Computed values

Zn₂SSe [No. 115] / DFT-PBEsol / formation enthalpy: -0.7 eV/atom
Pb₂ZrHfO₆ [No. 123] / DFT-PBE / formation enthalpy: -2.5 eV/atom
La₂FeAlO₆ [No. 87] / DFT-PBE (remark: doubtful: the run may have ended in a false, metastable or unconverged electronic or spin state) / formation enthalpy: -2.8 eV/atom
TiVCu₃Cd₃ [No. 99] / SevenNet-0 (machine-learned potential) (remark: doubtful: it relaxed to a cell whose proportions differ from the given one's by over 8%) / formation enthalpy: 0.1 eV/atom
ScInBi₂O₆ [No. 146] / BLYP (remark: doubtful: it includes the strain energy of another functional's geometry) / formation enthalpy: -1.9 eV/atom
GeO₂ [No. 46] / DFT-PBEsol / formation enthalpy: -1.6 eV/atom [experiment: GeO2 (phase not stated): formation enthalpy -536.8 kJ/mol, or -1.855 eV/atom (298 K)]
Heusler FeCo₂Ge / DFT-r2SCAN / formation enthalpy: -0.2 eV/atom [experiment: formation enthalpy -46 kJ/mol (give or take 0.022, at 298 K, by direct synthesis calorimetry)]
GaBAl₂N₄ [No. 156] / SevenNet-0 (machine-learned potential) / formation enthalpy: -0.9 eV/atom
MgSiO3 [C2/m] / DFT-PBEsol / formation enthalpy: -2.7 eV/atom [experiment: MgSiO3 (enstatite, Pbca): formation enthalpy -1550 kJ/mol (298 K)]
Nb₄SbAsBi₂ [No. 7] / DFT-PBEsol / formation enthalpy: -0.1 eV/atom
Ta₃Co₈Al [No. 12] / PET-OMat-S (machine-learned potential) / formation enthalpy: -0.3 eV/atom
AlBN2 [Amm2] / PET-OMAD-S (machine-learned potential) (remark: doubtful: it includes the strain energy of another functional's geometry) / formation enthalpy: -0.9 eV/atom
Mn3Ru3In2C2 [P-4m2] / DFT-PBE (remark: doubtful: it includes the strain energy of another functional's geometry) / formation enthalpy: 0.0 eV/atom
ScTiGa₂O₆ [No. 146] / DFT-PBEsol / formation enthalpy: -2.5 eV/atom
ZrTa2TiSi4 [Pmm2] / DFT (LDA) / formation enthalpy: -0.4 eV/atom
paraelectric hexagonal YMnO₃ / DFT-PBE / formation enthalpy: -2.7 eV/atom